First-principles data

compound	symmetry	case	measured	theory	remark	result
Co₃Ta	P6₃/mmc	Cu_Co center, 1 in 18	-	r2SCAN meta-GGA	doubtful: the average over energy may be far from the value at the Fermi level itself, and can even change the other way	near-Fermi-level density of states (DOS, window half-width ≈ 0.4 eV) 0.852 states/eV per atom
RuB	P-6m2	-	-	HSE06 hybrid DFT	-	near-Fermi-level density of states (DOS, window half-width ≈ 0.4 eV) 0.210 states/eV per atom
Zn₂RbBO₃Br₂	R32	Se_Br center, 1 in 8	undoped Zn2RbBO3Br2 (R32): optical gap = 5.79 eV (UV absorption edge)	DD-RSH-CAM	doubtful: the run may have ended in a false, metastable or unconverged electronic or spin state	calculated largest energy gap near the Fermi level 4.214 eV; calculated E_gap (HOMO-LUMO) 0.000 eV
VCl₃	P-31m	2D sheet, 2 layers	-	DFT (PBEsol)	-	near-Fermi-level density of states (DOS, window half-width ≈ 0.2 eV) 1.071 states/eV per atom; spin polarization near EF 100 %; largest atomic spin magnetic moment 1.826 μB
Zr₂S₃	P-31c	Ti_Zr center (site 2 of 3), 1 in 16	-	DFT (PBEsol)	-	near-Fermi-level density of states (DOS, window half-width ≈ 0.4 eV) 0.440 states/eV per atom
(1 0 0) Sn₂Zn₂Sr surface	P2₁/m	18.7 Å film	-	rev-vdW-DF2	-	near-Fermi-level density of states (DOS, window half-width ≈ 0.2 eV) 0.269 states/eV per atom
(0 1 0) MoCS surface	Cmc2₁	10.1 Å film	-	r2SCAN meta-GGA	-	work function 4.66 eV
Nb₅Si₃	Fmmm	Au_Si center (site 2 of 3), 1 in 12	-	HISS	-	near-Fermi-level density of states (DOS, window half-width ≈ 0.4 eV) 0.246 states/eV per atom
NbScO₄	C2/c	-	-	DFT (PBEsol)	-	electron effective mass 1.40 m_e
MoMgN₂	P6₃/mmc	Au_Mg center, 1 in 8	-	DFT (PBEsol)	doubtful	net spin magnetization integrated over the cell 0.390 μB; largest atomic spin magnetic moment 0.119 μB
CaFeIrP2	I-4m2	(100) surface, 3.9 Å film	-	DFT-LDA	doubtful: the cells may differ in a second way, such as a distortion that only some of them made, so their differences needn't come from the stated change	work function 3.92 eV
wolframite-type MoZnO₄	-	Se_Zn center, 1 in 4	-	r²SCAN+D3(BJ)	-	net spin magnetization integrated over the cell 2 μB
Mg3Y4Ru2	P2/m	neutral Ru-on-Mg antisite (10-fold site), 36-atom cell	-	DFT (PBEsol)	-	near-Fermi-level density of states (DOS, window half-width ≈ 0.4 eV) 0.810 states/eV per atom
In₂ZnY	P4/mmm	-	-	r2SCAN meta-GGA	-	near-Fermi-level density of states (DOS, window half-width ≈ 0.4 eV) 0.336 states/eV per atom
tetragonal LaVO4	I41/amd	Y substituting for La, 1 in 8	undoped LaVO4 (monoclinic monazite, P21/c): band gap = 3.5 eV (powder)	HSE03	-	calculated largest energy gap near the Fermi level 4.304 eV; calculated E_gap (HOMO-LUMO) 4.304 eV
Ag3BiTe4	C2/m	Sb substituting for Te (next to 4 Ag and 2 Bi), 1 in 12	-	r2SCAN meta-GGA	-	unit-cell edge length a 11.78 Å; lattice parameter b 8.501 Å; unit cell dimension c 4.439 Å; mean distance between the dopant and its 6 nearest neighbours 3.000 Å; ΔV_atom/V_atom -0.562 %
(11-20) Ag₂Ba surface	P6/mmm	7.2 Å film	-	mBEEF	-	near-Fermi-level density of states (DOS, window half-width ≈ 0.2 eV) 0.383 states/eV per atom
Al₇Ag	Fm-3m	Li_Ag center, 1 in 4	-	mBEEF	-	near-Fermi-level density of states (DOS, window half-width ≈ 0.4 eV) 0.341 states/eV per atom
In₃PdIr₂Mg₃	P-62m	-	-	r²SCAN-L	-	near-Fermi-level density of states (DOS, window half-width ≈ 0.2 eV) 0.369 states/eV per atom
wolframite-type TaGaO₄	-	Pt_Ga center, 12.5% Pt	-	DFT (PBEsol)	-	net spin magnetization integrated over the cell 1 μB; largest atomic spin magnetic moment 0.462 μB
Ga₂GeO₅	Pnnm	substitutional vanadium on the Ge site, 1 in 4	-	r2SCAN meta-GGA	-	unit-cell edge length a 8.086 Å; lattice parameter b 8.350 Å; unit cell dimension c 5.858 Å; mean distance between the dopant and its 4 nearest neighbours 1.798 Å; ΔV_atom/V_atom 0.612 %
NiPt₂Fe	P4/mmm	Co_Fe center, 25% Co	-	DFT (PBEsol)	-	unit-cell edge length a 3.811 Å; unit cell dimension c 3.615 Å; mean distance between the dopant and its 12 nearest neighbours 2.645 Å; ΔV_atom/V_atom -0.594 %
TiTa5W6	Immm	(001) surface, 13.6 Å film	-	vdW-DF2	-	near-Fermi-level density of states (DOS, window half-width ≈ 0.2 eV) 0.949 states/eV per atom
Rb₂GeClI₂Br	Immm	-	-	vdW-DF2	-	orientationally averaged effective hole mass (harmonic average) 0.408 m_e; shear modulus (VRH average) 6.93 GPa; VRH Young's modulus 18.21 GPa; Poisson's ratio νH in the Hill approximation 0.314; speed of sound (longitudinal, polycrystalline) 2.682 km/s; shear sound speed (polycrystalline) 1.396 km/s